Computed values

Crystal & Symmetry & System & measured & Theory & Result \\
\hline
CoRh$_3$Sn$_8$ & P422 & - & - & r2SCAN meta-GGA & density 9.447 g/cm³; mean distance to the nearest neighbour 2.760 Å; lattice constant a 6.406 Å; lattice constant c 5.643 Å; mean distance from the Rh site to its 10 nearest neighbours 2.798 Å \\
CoAlF6 & R-3 & - & - & r2SCAN meta-GGA & density 3.685 g/cm³; mean distance to the nearest neighbour 1.819 Å; lattice constant a 4.921 Å; lattice constant c 12.89 Å; mean distance from the Co site to its 6 nearest neighbours 1.911 Å \\
AlClBr$_2$ & P1 & - & - & r²SCAN+D3(BJ) & density 3.595 g/cm³; mean distance to the nearest neighbour 2.411 Å; lattice constant a 6.146 Å; lattice constant b 6.223 Å; lattice constant c 6.505 Å; mean distance from the Al site to its 6 nearest neighbours 2.441 Å \\
Gd$_3$InO & P$\bar{4}$m2 & - & - & DFT (PBEsol) & density 9.192 g/cm³; mean distance to the nearest neighbour 2.584 Å; lattice constant a 4.775 Å; lattice constant c 4.774 Å; mean distance from the In site to its 12 nearest neighbours 3.376 Å \\
V$_2$CSi & Pmn2$_1$ & - & - & r2SCAN meta-GGA & density 5.113 g/cm³; mean distance to the nearest neighbour 2.110 Å; lattice constant a 2.820 Å; lattice constant b 6.466 Å; lattice constant c 5.057 Å; mean distance from the V site to its first shell of neighbours 1.994 Å \\
Ge$_2$ZrTiO$_8$ & Imm2 & - & - & HSE06 hybrid DFT & density 5.474 g/cm³; mean distance to the nearest neighbour 1.899 Å; lattice constant a 6.381 Å; lattice constant b 6.506 Å; lattice constant c 6.026 Å; mean distance from the Ge site to its 6 nearest neighbours 1.915 Å \\
O3-NaScO$_2$ & R$\bar{3}$m & - & a = 3.166, c = 16.27 Å (diffraction) & DFT (PBEsol) & density 3.569 g/cm³; mean distance to the nearest neighbour 2.201 Å; lattice constant a 3.151 Å; lattice constant c 16.23 Å; mean distance from the Sc site to its 6 nearest neighbours 2.127 Å \\
davemaoite (CaSiO$_3$) & Pm$\bar{3}$m & +3% biaxial strain parallel to (110) & unstrained CaSiO3 (perovskite, Pm-3m): density 4.23 g/cm³ (298 K) & r2SCAN meta-GGA & density 4.041 g/cm³; mean distance to the nearest neighbour 1.948 Å; shortest distance from O to its first shell of neighbours 1.802 Å; longest distance from O to its first shell of neighbours 1.839 Å; strain normal to the (110) plane -1.196 % \\
Y$_3$InS & Pm$\bar{3}$m & - & - & r2SCAN meta-GGA & density 5.014 g/cm³; mean distance to the nearest neighbour 2.791 Å; lattice constant a 5.155 Å; mean distance from the Y site to its 2 nearest neighbours 2.577 Å \\
B$_3$Al$_4$P$_3$As$_4$ & R3m & - & - & r2SCAN meta-GGA & density 3.513 g/cm³; mean distance to the nearest neighbour 2.169 Å; lattice constant a 3.679 Å; lattice constant c 64.50 Å; mean distance from the B site to its 4 nearest neighbours 2.168 Å \\
Co$_3$Al & Fm$\bar{3}$m & - & - & r2SCAN meta-GGA & density 7.475 g/cm³; mean distance to the nearest neighbour 2.450 Å; lattice constant a 5.657 Å; mean distance from the Co site to its 8 nearest neighbours 2.450 Å \\
half-Heusler HfRhBi & - & - & - & r2SCAN meta-GGA & density 12.58 g/cm³; mean distance to the nearest neighbour 2.760 Å; lattice constant a 6.374 Å; mean distance from the Rh site to its 8 nearest neighbours 2.760 Å \\
NaTlFe$_2$O$_4$ & C2 & - & - & DFT (PBEsol) & density 4.775 g/cm³; mean distance to the nearest neighbour 1.998 Å; lattice constant a 7.814 Å; lattice constant c 4.726 Å; β of the conventional cell 122.4 °; mean distance from the O site to its 2 nearest neighbours 1.861 Å \\
SnGe$_3$O$_8$ & R$\bar{3}$ & - & - & HSE06 hybrid DFT & density 7.044 g/cm³; mean distance to the nearest neighbour 1.899 Å; lattice constant a 6.923 Å; lattice constant c 7.916 Å; mean distance from Sn to its 6 nearest neighbours 2.097 Å; mean distance from Ge to its 6 nearest neighbours 1.913 Å \\
Na$_2$TlBiBr$_6$ & R3 & - & - & r2SCAN meta-GGA & density 4.568 g/cm³; mean distance to the nearest neighbour 2.931 Å; lattice constant a 7.568 Å; lattice constant c 20.64 Å; mean distance from Br to its 4 nearest neighbours 3.046 Å \\
Na$_2$AcLuS$_4$ & P2/m & - & - & HSE06 hybrid DFT & density 4.838 g/cm³; mean distance to the nearest neighbour 2.825 Å; lattice constant a 7.101 Å; lattice constant b 4.123 Å; lattice constant c 7.177 Å; β of the conventional cell 109.8 ° \\
Ru$_2$AlSn & P4/mmm & - & - & r2SCAN meta-GGA & density 9.710 g/cm³; mean distance to the nearest neighbour 2.683 Å; mean distance from Al to its 8 nearest neighbours 2.683 Å; mean distance from Sn to its 8 nearest neighbours 2.683 Å \\
NaLuTe2 & P-3m1 & - & - & r2SCAN meta-GGA & density 6.095 g/cm³; mean distance to the nearest neighbour 3.093 Å; lattice constant a 4.323 Å; lattice constant c 7.629 Å; mean distance from the Lu site to its 6 nearest neighbours 3.042 Å \\
CaCdZnTe2Se & C2 & - & - & r2SCAN meta-GGA & density 4.616 g/cm³; mean distance to the nearest neighbour 2.681 Å; lattice constant a 6.342 Å; lattice constant b 19.82 Å; lattice constant c 6.320 Å; β of the conventional cell 90.25 ° \\
Gd$_3$RbNa$_2$S$_6$ & C2/m & - & - & DFT (PBEsol) & density 4.497 g/cm³; mean distance to the nearest neighbour 2.801 Å; lattice constant a 6.969 Å; lattice constant b 12.07 Å; lattice constant c 7.363 Å; β of the conventional cell 108.4 ° \\
TiTa$_3$V$_2$N$_6$ & R32 & - & - & r2SCAN meta-GGA & density 11.00 g/cm³; mean distance to the nearest neighbour 2.125 Å; lattice constant a 5.025 Å; lattice constant c 16.08 Å; mean distance from the V site to its 6 nearest neighbours 2.111 Å \\
CdTe & P4$_2$/mnm & - & CdTe (F-43m): density 5.86 g/cm³ (300 K) & r2SCAN meta-GGA & density 5.368 g/cm³; mean distance to the nearest neighbour 2.817 Å; lattice constant a 7.976 Å; lattice constant c 4.669 Å; mean distance from Cd to its 4 nearest neighbours 2.846 Å \\
B2PSb & I-42d & - & - & r2SCAN meta-GGA & density 4.991 g/cm³; mean distance to the nearest neighbour 2.050 Å; lattice constant a 4.901 Å; lattice constant c 9.662 Å; mean distance from the Sb site to its 4 nearest neighbours 2.265 Å \\
BaSrLaHfO$_6$ & Cm & - & - & r2SCAN meta-GGA & density 6.546 g/cm³; mean distance to the nearest neighbour 2.210 Å; lattice constant a 10.51 Å; lattice constant b 6.095 Å; lattice constant c 6.138 Å; β of the conventional cell 124.5 ° \\